TiNbGe4 in F222, No. 22 | r2SCAN meta-GGA | V/N: 16.0 Å³ per atom
Cs2HfCl4Br2 in I4/mmm, No. 139 | DFT (PBEsol) | isotropic shear modulus μ (Hill approximation): 6.00 GPa | E_VRH: 15.21 GPa | single-crystal elastic constant C11: 20.29 GPa | single-crystal elastic constant C12: 5.50 GPa | single-crystal elastic constant C13: 7.61 GPa | single-crystal elastic constant C33: 15.86 GPa
CaScCu2Si2 in P-3m1, No. 164 | HSE12 | V/N: 17.8 Å³ per atom
Na2In4I3Cl3 in C2, No. 5 | DFT (PBEsol) | V/N: 30.8 Å³ per atom
Cu3Sn in P6_3/mmc, No. 194, -1% biaxial strain parallel to (0001) | DFT (PBEsol) | V/N: 13.7 Å³ per atom; vs expt.: unstrained Cu3Sn (Cmcm): volume 14.29 Å³/atom (293 K, diffraction)
MoCo in P4/mmm, +1% biaxial strain in the (001) plane | DFT-LDA | V/N: 12.4 Å³ per atom
Ti2TaSn in Fm-3m, No. 225 | HSE12 | calculated electronic band gap: 0.00 eV
SrCr2C2 in I4/mmm, No. 139, +1% biaxial strain parallel to (001) | HSE06 hybrid DFT | DOS near EF (about ±0.2 eV): 0.236 states/eV per atom | spin polarisation near the Fermi level: 4.04 % | largest atomic spin magnetic moment: 2.291 μ_B | strain energy: 2.663 meV/atom | mean biaxial stress (tension positive): 2.763 GPa
La2Ni2GeAs in P-6m2, No. 187 | SevenNet-l3i5 (machine-learned potential) | V/N: 21.0 Å³ per atom
white P in P-1, No. 2, external pressure of 0.5 GPa | DD-r²SCANH | calculated Eg (direct): 4.141 eV; vs expt.: P (fibrous red phosphorus, P-1) at ambient pressure: band gap 1.9 eV
Cu4HfTe4 in I-42m | BEEF-vdW | formation enthalpy: -0.29 eV per atom
Ga4PBiSb2 in Pmm2, No. 25 | HSE06 hybrid DFT | lowest zone-center optical phonon frequency (negative if imaginary): 43.04 1/cm